Calculated properties

Formula & Space group & System & Method & Remark & Result & observed \\
\hline
MgY2HfO6 & R-3 & - & HSEsol & without LO-TO splitting & highest-frequency Γ mode without LO–TO splitting 712 cm^-1 & - \\
monoclinic PdPt5 & C2/m & - & PET-OMat-S (machine-learned potential) & - & lowest ω_opt(Γ) (< 0 if imaginary) 75.29 cm^-1 & - \\
orthorhombic ScIn2AlN4 & Cmmm & - & SevenNet-0 (machine-learned potential) & - & lowest ω_opt(Γ) (< 0 if imaginary) -160.8 cm^-1 & - \\
trigonal Sr2Zn2O2SeTe & P3m1 & - & DFT (r2SCAN) & - & hole effective mass (harmonic mean over directions) 0.341 m_e & - \\
tetragonal NbAs & I41md & - & DFT (r2SCAN) & - & a-axis lattice constant 3.457 Å; unit-cell edge length c 11.76 Å; theoretical density 7.934 g/cm3; nearest-neighbor distance averaged over all atoms 2.623 Å; avg. distance from As to its 6 NNs 2.627 Å & a = 3.453, c = 11.672 Å, density 7.93 g/cm³ (tetragonal) \\
trigonal Li2H6PtO6 & P-3 & -2.25% equibiaxial strain in (0001) & r2SCAN+D3(BJ) & - & theoretical direct gap Eg,dir 3.161 eV & - \\
rhombohedral LaNiAl4Ge2 & R-3m & +2% equibiaxial strain in (0001) & DFT (r2SCAN) & - & lowest ω_opt(Γ) (< 0 if imaginary) 77.17 cm^-1 & - \\
tetragonal Ti2PdRhZn2In2 & P-4m2 & - & r2SCAN+rVV10 & - & atomic volume 16 A^3/atom & - \\